Calculated properties

When CoFe₂Ni₃Pt₂ [Pmmm, #47] (at 16 GPa) is calculated with AM05, the total magnetic moment per atom is 1.26 μB/atom.

We ran r2SCAN meta-GGA on RuSiZr [Pnma, #62] and found that its density is 7.561 g/cc, its mean NN distance is 2.569 Å, its lattice parameter a is 6.508 Å, its lattice parameter b is 4.094 Å, its cell length c is 7.266 Å and its mean bond length between the Ru site and its 4 nearest neighbours is 2.454 Å.

When Pb2LiCuS2F2 [P-4m2] is calculated with r2SCAN meta-GGA, the theoretical energy band gap is 1.36 eV.

We ran rVV10 on LaNi2Ge2 [I4/mmm] and found that its mean density of states in a window of roughly ±0.4 eV centred on EF is 0.865 states/eV per atom.

We ran DFT (PBEsol) on Ca₃OZn [Pm-3m, #221] and found that its lowest ω_opt(Γ) (< 0 if imaginary) is 102.5 cm-1.

When PdTi₅ [P4/mmm, #123] (+0.8% uniaxial strain along [001]) is calculated with r2SCAN meta-GGA, the mean density of states in a window of roughly ±0.2 eV centred on EF is 1.135 states/eV per atom, the E_strained − E_unstrained is 0.185 meV atom⁻¹ and the σ_uniaxial (tensile > 0) is 0.681 GPa.

When dilithium cyanamide (Li₂CN₂) [I4/mmm, #139] (+1% biaxial strain in the (001) plane) is calculated with PET-OMat-S (machine-learned potential), the average volume per atom is 12.1 Å³ per atom. Measurements on unstrained Li2CN2 (I4/mmm) find a volume of 11.78 Å³/atom (diffraction).

We ran MACE-MPA-0 (machine-learned potential) on HfMgO₄Zn [Imma, #74] and found that its E_f is -2.81 eV per atom.